Computed values

* MgO₈Ta₂Zr (#8), using the CdZrTa₂O₈ cell parameters: HSE06@PBE calculated smallest direct gap 5.481 eV
* alpha-N₄Si₃ (#159): GFN1-xTB (tight binding) volume 11 Å³/atom; vs experiment: volume 10.49 Å³/atom (diffraction)